Simulation summary

Experiment gives MoO3 (orthorhombic alpha-MoO3, Pnma) a smallest direct gap of 3.2 eV (nanostructure, diffuse reflectance spectroscopy).
Task: estimate the vdW-DF-C09 result for a sheet of α-molybdenum(VI) oxide (2-layer).
Answer: calculated min. direct gap 2.360 eV

Q: What does MACE-MPA-0 (machine-learned potential) give for a neutral vacancy on the O sublattice (V_O) (site 3 of 3) in arsenic(V) oxide (space group #43) (28-atom host supercell, O-rich regime)?
A: The E_form is 2.55 eV.

Experiment gives HfSiO4 (I41/amd) a volume of 10.73 Å³/atom (diffraction).
Q: What does r2SCAN give for hafnium orthosilicate (space group #69)?
A: The volume per atom is 23.3 Å^3/atom.

Q: What does PBEsol give for N substituting for O (N_O) in lithium niobite (space group #63) (6.25% N doping, -1% biaxial strain in the (11-20) plane)?
A: The cell length a is 2.922 Å, the b is 4.958 Å, the unit-cell edge length c is 10.29 Å, the average bond length at the dopant site (6 nearest neighbors) is 2.075 Å and the change in cell volume per atom is 0.650 %.

Q: What does MACE-MPA-0 (machine-learned potential) give for ordered FeGe0.5Si0.5(010) surface (space group #31) (t_film = 16.5 Å)?
A: The surface energy per unit area is 1.87 J/m2.

Task: estimate the r2SCAN result for intermetallic TiTaRu2(110) surface (space group #123) (t_film = 6.5 Å) (remark: doubtful).
Answer: density of states within about 0.2 eV of the Fermi energy 0.713 states/eV per atom

Task: estimate the r2SCAN result for L10 NiCu(110) surface (t_film = 6.9 Å) (remark: doubtful).
Answer: density of states within about 0.2 eV of the Fermi energy 1.198 states/eV per atom

Q: What does r2SCAN give for NaBiSO (space group I41md)?
A: The CBM effective mass is 0.37 m_e.

Q: What does PET-OMAD-S (machine-learned potential) give for Bi substituting for Te (site 4 of 4) in SnGe4STe4 (space group Cm) (1 in 12) (remark: doubtful: it includes the strain energy of another functional's geometry)?
A: The substitutional energy is 0.78 eV.

Q: What does PET-OMat-S (machine-learned potential) give for KNa2SbS4 (space group #121)?
A: The formation energy is -0.82 eV/atom.

Q: What does PBEsol give for Ga2AlIn3P4As2 (space group #8) (remark: doubtful)?
A: The εs is 14.3.

Q: What does PBEsol give for ordered AlP0.25Sb0.25As0.5 (space group #82)?
A: The K0 is 70 GPa.

Task: estimate the PBE result for Na6CdCl8 (sodium cadmium chloride) (space group #225).
Answer: longitudinal sound velocity vl (polycrystalline) 3.869 km s⁻¹, S-wave velocity of the polycrystalline material 2.209 km s⁻¹ and Debye characteristic temperature from elastic data 251.6 K

Task: estimate the MS2 result for a (100) film of ordered Ba0.8Sr0.2 (approximately 11 Å thick, {210} in cubic notation, with cesium replacing the outermost barium).
Answer: density of states within about 0.2 eV of the Fermi energy 1.433 states/eV per atom

Q: What does PBE+D3(BJ) give for MoReS2Se2 (space group Cm)?
A: The volume per atom is 18.3 Å^3/atom.

When bulk LiTaO3 (R3c) is measured, the smallest direct gap is 4.9 eV (298 K).
Q: What does PBE give for LiNbO3-type lithium tantalate(11-20) surface (t_film = 5.1 Å)?
A: The calculated min. direct gap is 3.923 eV.

Q: What does PBEsol give for the (010) surface of Mg2Be4P3N (space group Cm) (3.5 Å film)?
A: The surface energy per unit area is 0.64 J/m2.

In the lab, NaAg2 (Fd-3m) shows a = 7.943 Å (powder X-ray diffraction).
Task: estimate the PBEsol result for intermetallic NaAg2 (space group #227).
Answer: cell length a 7.848 Å

Task: estimate the r2SCAN+D3(BJ)-ATM result for As substituting for Sb (As_Sb) in pyrargyrite (silver thioantimonite) (substituted fraction x = 1/6) (remark: doubtful: it includes the strain energy of another functional's geometry).
Answer: substitutional energy 0.31 eV

Q: What does LDA give for the (001) surface of CrSi (space group P213) (4.5 Å film) (remark: doubtful)?
A: The density of states within about 0.2 eV of the Fermi energy is 0.570 states/eV per atom.

Task: estimate the PBE result for PdNiSi2 (space group Pmn21).
Answer: density of states within about 0.2 eV of the Fermi energy 0.249 states/eV per atom

Task: estimate the PBE result for the (100) surface plane of Nb2VN3 (niobium vanadium nitride) (space group #31) (t_film = 5.8 Å).
Answer: work function 3.94 eV

Q: What does PBEsol give for CdPbSSe(11-20) surface (space group #160) (t_film = 4.1 Å)?
A: The average nearest-neighbor distance ⟨dNN⟩ is 2.571 Å, the film thickness (nucleus to nucleus) is 2.264 Å and the shortest nearest-neighbor distance is 2.507 Å.

Q: What does LDA give for a (001) film of lead(II) selenide (about 9 Å thick, with tin in place of the outermost lead)?
A: The VBM depth below vacuum is 4.62 eV.

Q: What does LDA give for the (010) surface of Li3Zn2SbO6 (space group C2/m) (9.0 Å film)?
A: The average nearest-neighbor distance ⟨dNN⟩ is 1.980 Å, the film thickness (nucleus to nucleus) is 7.250 Å and the shortest nearest-neighbor distance is 1.907 Å.

Q: What does PBE give for a neutral Zr vacancy in β-ZrSi (space group Cmcm) (28-atom cell, Zr-rich)?
A: The E_form is 3.83 eV.

Task: estimate the r2SCAN+D3(BJ) result for ordered Sn0.5Si0.5Ge2N4 (space group #12).
Answer: hole conductivity effective mass (directional harmonic mean) 0.778 m_e

As measured, SnS2 (2H polytype, hexagonal layered, P-3m1) has a band gap of 2.25 eV (single crystal, 300 K, FTIR optical absorption).
Task: estimate the HSE06@PBE result for tin(IV) sulfide (space group #227).
Answer: calculated E_gap 1.94 eV

Task: estimate the PBE+D3(BJ) result for V substituting for W (site 3 of 4) in W4SSe7 (space group P3m1) (1 in 12).
Answer: cell length a 3.268 Å, unit-cell edge length c 25.18 Å, average bond length at the dopant site (6 nearest neighbors) 2.428 Å and change in cell volume per atom -0.685 %

Task: estimate the PBE result for ZrNbN2 (space group P-6m2).
Answer: density of states within about 0.2 eV of the Fermi energy 0.394 states/eV per atom and Fermi velocity averaged over the Fermi surface 4.174 10⁵ m/s

Task: estimate the PBE result for Al substituting for B (Al_B) in InBP2 (space group #115) (substituted fraction x = 1/8).
Answer: cell length a 3.655 Å, unit-cell edge length c 5.592 Å, average bond length at the dopant site (4 nearest neighbors) 2.419 Å and change in cell volume per atom 3.373 %

Q: What does PET-OMat-S+D3(BJ) (machine-learned potential) give for HfSn2S6 (hafnium tin sulfide) (space group #148)?
A: The K0 is 41 GPa.